DFT results

With r²SCAN+rVV10, we obtain for KNa₃Ga₄Te₈ (space group C2) a volume of 32.4 Å³/atom.
Calculations on Na₂Li₄VSbS₈ (space group P4̄m2) with r²SCAN+rVV10 yield a volume of 23.4 Å³/atom.
With r2SCAN, we obtain for the (001) surface of Y3ZrPt12 (space group P4/mmm) a surface energy of 1.91 J/m2.
Calculations on Nb₄Al (space group Fmmm) with r2SCAN yield a magnetic moment of 0.00 μB/atom.
With r2SCAN, we obtain for ScTiN (space group R3̄m) a density of 4.21 g/cm³, an energy above competing phases of 71 meV/atom, a cohesive energy of 5.90 eV/atom and a states at Fermi level of 0.58 per eV per atom.
With r²SCAN+rVV10, we obtain for CuInZrSe₂S (space group Pnma) a shear modulus of 24 GPa and a Young's modulus of 61 GPa.
Calculations on TlV₃O₈ (space group P2/c) with r²SCAN+rVV10 yield a volume of 15.2 Å³/atom. As measured, TlV3O8 (P21/m) has a volume of 13.55 Å³/atom (diffraction).
Calculations on Cs2TeBrClF4 (space group P-1) with r2SCAN yield a magnetic moment of 0.00 μB/atom.
Calculations on CuMg₃₁Ti₇NbN₃₂ (space group P1) with G0W0 from r²SCAN yield an electrons' onset of fast impact ionisation by G0W0 of 6.4 eV, a lifetime of electrons 15 eV above the conduction bottom by G0W0 of 0.67 fs and a calculated band gap by G0W0, as the ionisation rates use it of 1.39 eV.
Calculations on La3HfN4 (space group P2/c) with r2SCAN yield a volume of 16.4 Å³/atom.
Calculations on interstitial H in AlNbO3 (space group P-6m2) with the study of a defect (r²SCAN, against HSE06's band edges) yield a defect's formation energy in mid-gap, under the growth that favours it of 2.32 eV.
Calculations on RhB (space group P63/mmc) with r2SCAN yield a formation energy of -0.43 eV/atom.
Calculations on Ga₂Te₃ (space group I4̄) with r²SCAN+rVV10 yield a formation energy of -0.33 eV/atom. Measurements on Ga2Te3 (F-43m) find a formation enthalpy of -199 kJ/mol (298 K, calorimetry).
Calculations on the (100) facet of Li₂Cr₂O₇ (space group Fdd2) with HSE06, as a correction to r²SCAN+rVV10 yield an ionisation energy by HSE06 of 8.95 eV and an electron affinity by HSE06 at the most stable face of 5.30 eV.
With r²SCAN+rVV10, we obtain for Li₄CuB₄ (space group P3̄m1) a shear modulus of 32 GPa and a Young's modulus of 79 GPa.
With HSE06, as a correction to r²SCAN+rVV10, we obtain for the (110) facet of FeHfTe (space group F4̄3m) (atoms: as cut) an ionisation energy by HSE06 of 4.21 eV and an electron affinity by HSE06 of 2.38 eV.
Calculations on NaSr3GaSbAsTe2 (space group P21/c) with r²SCAN+rVV10 yield a volume of 31.7 Å³/atom.
Calculations on CuTa₁₂Mo₁₁O₄₈ (space group P1) with r²SCAN+U yield a volume of 11.9 Å³/atom.
With r2SCAN, we obtain for AgCu₂SbSe₄ (space group I4̄2m) a magnetic moment of 0.00 μB/atom.
With r2SCAN, we obtain for Li₂Pt₂Ti₂O₉ (space group P1̄) a density of 6.71 g/cm³, an energy above competing phases of 102 meV/atom and a cohesive energy of 5.26 eV/atom.
Calculations on AlSb (space group P4₂/mnm) with r2SCAN yield a shear modulus of 19 GPa and a Young's modulus of 49 GPa. Measurements on AlSb (F-43m) find a shear modulus of 33 GPa (polycrystal, 298 K) and a Young's modulus of 83 GPa (polycrystal, 298 K).
Calculations on the (110) facet of alpha-Ta with r²SCAN+rVV10 yield a surface energy of 2.87 J/m2. Measurements on Ta (bcc, Im-3m) find a mean surface energy of 2.9 J/m² (best value, extrapolated to 0 K).
Calculations on MgSe (space group Cmcm) with HSE06 yield a calculated band gap of 2.56 eV. When MgSe (zinc blende, F-43m) is measured, the band gap is 4.05 eV (300 K).
Calculations on AgSO4 (space group C2/c) with r2SCAN yield a density of 4.02 g/cm³, an energy above competing phases of -18 meV/atom and a cohesive energy of 3.88 eV/atom.
With r²SCAN+U+rVV10, we obtain for Co8CrTi4Si16O51 (space group P1) a bulk modulus of 38 GPa.
Calculations on the (0001) facet of layered LiNbO₂ with r2SCAN yield an ionization potential of 1.30 eV.
With PBEsol, we obtain for Sc₂S₃ (space group P1̄) a magnetic moment of 0.00 μB/atom.
With r2SCAN, we obtain for Ti5CoSb2 (space group I4/mcm) a bulk modulus of 118 GPa.
With the study of doping limits (r²SCAN, against HSE06's band edges), we obtain for chalcopyrite GaAlN₂ a p-type doping limit above the valence-band top of 0.25 eV and a n-type doping limit below the conduction-band bottom of -0.74 eV.
With r2SCAN, we obtain for YB₃O₆ (space group Ibam) a density of 3.69 g/cm³, an energy above competing phases of 0 meV/atom and a cohesive energy of 6.94 eV/atom.
With r2SCAN, we obtain for the (113) facet of NiIr₃Si₂ (space group P4̄m2) (spin-restricted) a surface energy of 2.17 J/m2.
Calculations on ScTi₃Sn₇SbO₁₆ (space group C2/m) with r2SCAN yield a volume of 15.6 Å³/atom.